| compound | symmetry | case | method | remark | result | observed |
|---|---|---|---|---|---|---|
| tetragonal Li-Ag-Zn compound LiAg4Zn4 | I4/mmm | - | hybrid DFT (HSE06) | - | calculated band gap 0.0 eV | - |
| TaNb2Si6 | I212121 | I212121 order with 67% unlike pairs | DFT-LDA | doubtful: it includes the strain energy of another functional's geometry | ΔE relative to the C222 configuration 0.054 meV per atom | - |
| hexagonal indium lithium oxide InLiO2 | P6_3/mmc | - | DFT-LDA | - | volume per atom 13 Å^3/atom | - |
| tetragonal Li-Cu compound LiCu8 | I4/mmm | - | SevenNet-l3i5 (machine-learned potential) | without LO-TO splitting | maximum zone-center phonon frequency (no LO-TO splitting) 458 cm^-1 | - |
| monoclinic Sn2NbVO8F2 | Cm | - | hybrid DFT (HSE06) | - | average distance from the Sn site to its 8 nearest neighbors 2.397 Å | - |
| rhombohedral Ca-Rh-Pt compound Ca2Rh3Pt | R-3m | under 2.5 GPa | DFT (r2SCAN) | - | density of electronic states g(E) within roughly 0.2 eV on either side of the Fermi level 0.726 states/eV per atom | - |
| cubic strontium metasilicate | Pm-3m | - | r2SCAN0 | - | calculated lowest direct band-gap energy E_dir 7.010 eV | - |
| tetragonal Mn-Al compound Mn4Al | I4/m | - | DFT (r2SCAN) | - | calculated band gap 0.0 eV | - |
| CdZnSe2 | P3m1 | - | DFT (r2SCAN) | - | wavenumber of the lowest-lying optical phonon at the Brillouin zone centre (negative if imaginary) 42.44 cm^-1 | - |
| tetragonal Mn-Au-In compound MnAu4In3 | I4/mmm | - | DFT (PBEsol) | - | net spin moment 0.5 Bohr magnetons per atom | - |
| Ni3Ti-type TiPt3 | - | +1.5% biaxial strain parallel to (10-10) | MEAM (force field) | - | volume per atom 16 Å^3/atom | unstrained TiPt3 (P-3m1): volume = 14.61 Å³/atom (diffraction) |
| hemusite (Cu6SnMoS8) | - | - | DFT (PBEsol) | - | electron effective mass 0.15 m_0 | - |